Calculations on tetragonal SrTiO3 in I4/mcm with MACE-MPA-0+D3(BJ) (machine-learned potential) yield a lowest optical-branch frequency at the BZ center (negative for an imaginary mode) of -70.49 cm⁻¹.

Calculations on cubic TiFe in Pm-3m (+3.6% biaxial strain in the (001) plane) with PBEsol yield a lowest optical-branch frequency at the BZ center (negative for an imaginary mode) of 218.9 cm⁻¹.

With BLYP, we obtain for cubic Li3Ag in Fm-3m a lowest optical-branch frequency at the BZ center (negative for an imaginary mode) of 156.7 cm⁻¹.

With PET-MAD-S 1.6+D3(BJ) (machine-learned potential), we obtain for GaAl3As3Sb in R3m a lowest optical-branch frequency at the BZ center (negative for an imaginary mode) of 45.97 cm⁻¹.

Calculations on double perovskite BYNO (-2% biaxial strain in the (111) plane) with PBEsol yield a lowest optical-branch frequency at the BZ center (negative for an imaginary mode) of -112.7 cm⁻¹, a mean high-frequency relative permittivity of 4.891, a n_avg (long-wavelength limit, mean over directions) of 2.212 and a birefringence n∥ − n⊥ relative to the optic axis of 0.007.

Calculations on rhombohedral CoAl4 in R-3m with EAM (force field) (remark: doubtful: it relaxed to a cell whose proportions differ from the given one's by over 8%) yield a lowest optical-branch frequency at the BZ center (negative for an imaginary mode) of 78.34 cm⁻¹.

Calculations on tetragonal Sc2Ru3Cu3C2 in P-4m2 with PBE yield a lowest optical-branch frequency at the BZ center (negative for an imaginary mode) of 37.56 cm⁻¹.

With SevenNet-l3i5+D3(BJ) (machine-learned potential), we obtain for rhombohedral ordered Mg0.8Zn0.2O in R-3m a lowest optical-branch frequency at the BZ center (negative for an imaginary mode) of 108.2 cm⁻¹.

With PBE, we obtain for monoclinic NaMgBO3 in C2/c (-1% uniaxial strain along [100]) a lowest optical-branch frequency at the BZ center (negative for an imaginary mode) of 61.14 cm⁻¹, a mean high-frequency relative permittivity of 2.709 and a n_avg (long-wavelength limit, mean over directions) of 1.646.

With MACE-MPA-0 (machine-learned potential), we obtain for O3-NaScO2 in R-3m a lowest optical-branch frequency at the BZ center (negative for an imaginary mode) of 154.7 cm⁻¹.

Calculations on Cd3Se2Te in P3m1 (+2% biaxial strain in the (0001) plane) with MACE-MPA-0+D3(BJ) (machine-learned potential) yield a lowest optical-branch frequency at the BZ center (negative for an imaginary mode) of 25.67 cm⁻¹.

With PET-OMat-S (machine-learned potential), we obtain for cubic Ca3In in Fm-3m a lowest optical-branch frequency at the BZ center (negative for an imaginary mode) of 78.97 cm⁻¹.

Calculations on a sheet of BN (-1% biaxial strain in its plane) with PBE yield a lowest optical-branch frequency at the BZ center (negative for an imaginary mode) of 797.7 cm⁻¹.

Calculations on rhombohedral AlGaMgO4 in R3m (at 9 GPa) with PBEsol yield a lowest optical-branch frequency at the BZ center (negative for an imaginary mode) of 128.9 cm⁻¹, a mean high-frequency relative permittivity of 3.445, a n_avg (long-wavelength limit, mean over directions) of 1.856 and a birefringence n∥ − n⊥ relative to the optic axis of -0.005.

Calculations on rhombohedral LuScTe2 in R-3m with SevenNet-0 (machine-learned potential) yield a lowest optical-branch frequency at the BZ center (negative for an imaginary mode) of 75.64 cm⁻¹.

Calculations on orthorhombic zirconium monosilicide in Cmmm with PBEsol yield a lowest optical-branch frequency at the BZ center (negative for an imaginary mode) of 111.8 cm⁻¹.

Calculations on monoclinic ordered Cd0.75Zn0.25Se in Pm with LDA yield a lowest optical-branch frequency at the BZ center (negative for an imaginary mode) of 30.47 cm⁻¹.

With PBE, we obtain for rhombohedral nickel monoaluminide in R-3m (-0.8% biaxial strain in the (0001) plane) a lowest optical-branch frequency at the BZ center (negative for an imaginary mode) of 191.6 cm⁻¹.

Calculations on MoSSe in P-3m1 (-3% biaxial strain in the (0001) plane) with GFN1-xTB (tight binding) (remark: doubtful: it relaxed to a cell whose proportions differ from the given one's by over 8%) yield a lowest optical-branch frequency at the BZ center (negative for an imaginary mode) of 21.09 cm⁻¹.

With PBEsol, we obtain for matlockite-type BaFI in P4/nmm a lowest optical-branch frequency at the BZ center (negative for an imaginary mode) of 65.95 cm⁻¹, a mean high-frequency relative permittivity of 3.903, a n_avg (long-wavelength limit, mean over directions) of 1.976 and a birefringence n∥ − n⊥ relative to the optic axis of -0.048.

With PET-OMat-S+D3(BJ) (machine-learned potential), we obtain for ScInAlN3 in Imm2 a lowest optical-branch frequency at the BZ center (negative for an imaginary mode) of -124.9 cm⁻¹.

With PBE, we obtain for rhombohedral Li5NCl2 in R-3m a lowest optical-branch frequency at the BZ center (negative for an imaginary mode) of 97.84 cm⁻¹.

Calculations on monoclinic ordered CsGeBr1.5I1.5 in Cm with PET-OMat-S (machine-learned potential) yield a lowest optical-branch frequency at the BZ center (negative for an imaginary mode) of 15.28 cm⁻¹.

With PET-MAD-S 1.6 (machine-learned potential), we obtain for cubic thallium lead iodide in Pm-3m (at 6 GPa) a lowest optical-branch frequency at the BZ center (negative for an imaginary mode) of -44.29 cm⁻¹.

Calculations on trigonal ordered In0.5Ga0.5Sb in P3m1 (+1% biaxial strain in the (0001) plane) with PBEsol yield a lowest optical-branch frequency at the BZ center (negative for an imaginary mode) of 31.70 cm⁻¹.

With r²SCAN, we obtain for TiW in Cmmm (+1.5% uniaxial strain along [010]) a lowest optical-branch frequency at the BZ center (negative for an imaginary mode) of 147.1 cm⁻¹.

Calculations on rhombohedral antimony in R-3m with r²SCAN yield a lowest optical-branch frequency at the BZ center (negative for an imaginary mode) of 111.0 cm⁻¹.

With PET-OMat-S (machine-learned potential), we obtain for cubic Mg3Ag2Te4 in P-43m a lowest optical-branch frequency at the BZ center (negative for an imaginary mode) of 12.97 cm⁻¹.

Measurements on PbZr0.5Ti0.5O3 (alloy, P4mm) find a refractive index of 2.54 (film, ellipsometry at 633 nm). Measurements on PbZr0.5Ti0.5O3 (perovskite, P4mm) find an electronic permittivity of 5.64 (film, spectroscopic ellipsometry). With PBEsol, we obtain for tetragonal ordered PbZr0.5Ti0.5O3 in P4mm a lowest optical-branch frequency at the BZ center (negative for an imaginary mode) of 40.79 cm⁻¹, a mean high-frequency relative permittivity of 6.543, a n_avg (long-wavelength limit, mean over directions) of 2.558 and a birefringence n∥ − n⊥ relative to the optic axis of -0.085.

With PET-MAD-S 1.6 (machine-learned potential), we obtain for TaNbN2 in P-6m2 a lowest optical-branch frequency at the BZ center (negative for an imaginary mode) of 172.2 cm⁻¹.

With PET-OMat-S (machine-learned potential), we obtain for CrCo2 in I4/mmm a lowest optical-branch frequency at the BZ center (negative for an imaginary mode) of 180.0 cm⁻¹.

With PBE, we obtain for LaB6 in Pm-3m a lowest optical-branch frequency at the BZ center (negative for an imaginary mode) of 183.0 cm⁻¹.